Computed values

crystal; symmetry; system; theory; remark; result; experimental value
SrCuSF; P4/nmm; -; HSE; -; computed energy gap 2.9 eV; band gap 3.1 eV
Bi12SnO20; I23; -; r²SCAN; -; bulk modulus K 60 GPa; -
ThHf4C5; R-3m; -; r²SCAN; -; ΔE_f -0.8 eV atom⁻¹; -
MgPd; P4/mmm; -; r²SCAN; -; total magnetic moment per atom 0.0 μ_B/atom; -
(100)-oriented Li6Ba2Mg surface; C2/m; -; r2SCAN+rVV10; -; workfunction 2.5 eV; -
Zn2TaN3; Cmc2_1; -; HSE; -; "computed minimum direct band gap 3.55 eV; computed fundamental gap including spin–orbit effects 3.46 eV"; Zn2TaN3 (alloy, P63mc): band gap 2.4 eV (film, UV-Vis absorption)
La4Ge7; C222_1; -; r²SCAN; -; "H adsorption energy (r2SCAN) -0.323 eV; adsorption energy of CO calculated with the r²SCAN functional -0.95 eV; ΔE(H*) − ΔE(CO*) computed with r2SCAN 0.62 eV"; -
(102)-oriented CaMg7Ga16Si8As32 surface; I-42m; -; r²SCAN; -; surface energy σ 0.8 J m-2; -
(10-13)-oriented Hf3C2N surface; P-3m1; -; r2SCAN+rVV10; -; surface energy σ 2.5 J m-2; -
Sc2Ti2O7; Fd-3m; -; HSE; -; computed energy gap 4.0 eV; -
Ca2CuO2Br2; I4/mmm; -; r2SCAN+rVV10; -; "largest atomic magnetic moment 0.50 μB; saturation magnetic polarisation J_s 0.00 T; E(lowest non-FM order) − E(FM) -88 meV per magnetic atom"; -
(110)-oriented A15 triniobium aluminide surface; -; -; r2SCAN+rVV10; -; workfunction 4.1 eV; -
(100)-oriented yttrium oxytelluride surface; I4/mmm; -; HSE06, as a correction to r2SCAN+rVV10; -; "IP_HSE06 4.03 eV; depth of the HSE06 conduction band minimum below the vacuum level 2.36 eV"; -
Rh3SnB; P4/mbm; -; r²SCAN; -; "surface energy γ of the lowest-energy face in its most stable termination at the boron-rich limit 1.16 J m-2; Φ for the most stable face and termination at the B-rich extreme 4.34 eV"; -
HgCd3Te4; P-4m2; -; r2SCAN+rVV10; -; total magnetic moment per atom 0.0 μ_B/atom; -
K2NaAu4; R-3m; -; r2SCAN+rVV10; -; "mass density 6.76 g/cm^3; E_coh per atom 2.80 eV atom⁻¹; density of states at the Fermi level 0.299 per eV per atom"; -
normal spinel magnesium orthostannate; -; -; r²SCAN; -; "mass density 4.88 g/cm^3; signed distance to the hull of all other phases (positive above) 37 meV atom⁻¹; E_coh per atom 5.05 eV atom⁻¹"; density 4.74 g/cm³
AlSb; F-43m; -; r2SCAN+rVV10; -; cell volume per atom 29 Å^3/atom; volume 28.86 Å³/atom (diffraction)
YNiSi; Pnma; compare: structure; RPBE; -; electronic band gap from the Hammer–Hansen–Nørskov (RPBE) functional 0.00 eV; -
Pd2SnBi; Pmmn; -; r²SCAN; -; bulk modulus K 107 GPa; -
(100)-oriented rock-salt tantalum carbide surface; -; -; r²SCAN; on (100), N next to Ta, H to C; r2SCAN final-state (FS) energy of NH3 split into neighbouring adsorbates 0.04 eV; -
Dy4Cu3Ga; R-3m; -; r²SCAN; -; "modulus of rigidity 35 GPa; E 91 GPa"; -
platinum monogermanide; P6_3/mmc; -; r²SCAN; -; "mass density 12.98 g/cm^3; signed distance to the hull of all other phases (positive above) 33 meV atom⁻¹; E_coh per atom 5.22 eV atom⁻¹; density of states at the Fermi level 0.41 per eV per atom"; -
Sr3Ag4Ga4; Immm; -; r²SCAN; -; ΔE_f -0.4 eV atom⁻¹; -
NdRhIn2; Cmcm; -; r2SCAN+rVV10; 4f moments left out; total magnetic moment per atom 0.0 μ_B/atom; -
NaLa2CuW4O16; P1; -; HSE; -; cell volume per atom 14 Å^3/atom; -
CePt4B; P6/mmm; -; r²SCAN; -; cell volume per atom 16 Å^3/atom; -
pyroxene-type BiGaO3; -; -; a search for surface states (r2SCAN); -; semilocal-DFT surface bandgap 2.44 eV; -
Sc2AlTe; Cmcm; -; r²SCAN; -; ΔE_f -0.9 eV atom⁻¹; -
La3Ge2Si2; Immm; -; r²SCAN; -; ΔE_f -0.8 eV atom⁻¹; -
BiGeTe3; P-31m; -; evGW0; -; computed energy gap 1.0 eV; -
Cs8CaMg3(SeO4)8·24H2O; P-1; -; r²SCAN; -; cell volume per atom 13 Å^3/atom; -